Formula & Space group & Case & Method & Remark & Result & measured \\
\hline
Pd-Sn compound Pd5Sn & Cmmm & neutral palladium vacancy (V_Pd) (site 3 of 3), Pd-rich case, periodic cell with 36 atoms & vdW-DF-cx & doubtful: it includes the strain energy of another functional's geometry & E_f 1.49 eV & - \\
CSiTaV & P-3m1 & - & PBEsol & - & density of states within about 0.4 eV of the Fermi energy 0.455 states/eV per atom & - \\
Hf-Ru-Fe-Ga compound HfRuFeGa & F-43m & (110) facet, 8.6 Å thick film & HISS & - & electron work function 4.37 eV & - \\
indium niobium oxide (InNbO3) & - & neutral indium vacancy (V_In) in a sheet, supercell size: 30 atoms & HISS & doubtful & electron affinity χ 4.33 eV & - \\
KUO3 & Pm-3m & - & PBEsol & - & largest local spin magnetic moment μ_spin 0.841 μ_B & ordered moment = 0.2 μB (for U, low-temperature neutron powder diffraction) \\
ytterbium copper antimonide (YbCuSb) & Cmc21 & substitutional arsenic impurity at the antimony site (As_Sb), sublattice concentration 1/8 & r2SCAN & doubtful: the cells may differ in a second way, such as a distortion that only some of them made, so their differences needn't come from the stated change & density of states within about 0.4 eV of the Fermi energy 0.059 states/eV per atom & - \\
YNbO4 & P2/c & (010) surface, 16.2 Å film & HSEsol & - & theoretical band-gap energy 4.67 eV & bulk YNbO4 (monoclinic fergusonite, C2/c): band gap = 4.55 eV (powder, UV-vis diffuse reflectance) \\
GeS2 & I-42d & substitutional copper impurity at the germanium site (Cu_Ge), sublattice concentration 1/10 & LDA & doubtful: the moment doesn't fit the electron count, so bands are partly filled on this k-mesh & total spin magnetic moment of the cell 0.601 μ_B; largest local spin magnetic moment μ_spin 0.069 μ_B & - \\
magnesium carbide (MgC2) & - & slab model of the (110) surface, roughly 14 angstroms thick & PBEsol & - & E_vac − E_VBM 6.36 eV & - \\
Y-Pd-Cu compound YPd6Cu6 & C2/m & - & r2SCAN+D3(BJ) & - & density of states within about 0.4 eV of the Fermi energy 0.301 states/eV per atom & - \\
YPd3Se4 & Pm-3n & neutral Pd vacancy, 32-atom cell, from the pure elements & MACE-MPA-0 (machine-learned potential) & - & E_f 0.70 eV & - \\
Ta-Mo compound Ta6Mo & I4/mmm & (001) facet, 11.5 Å thick film & WC & - & density of states within about 0.2 eV of the Fermi energy 1.002 states/eV per atom & - \\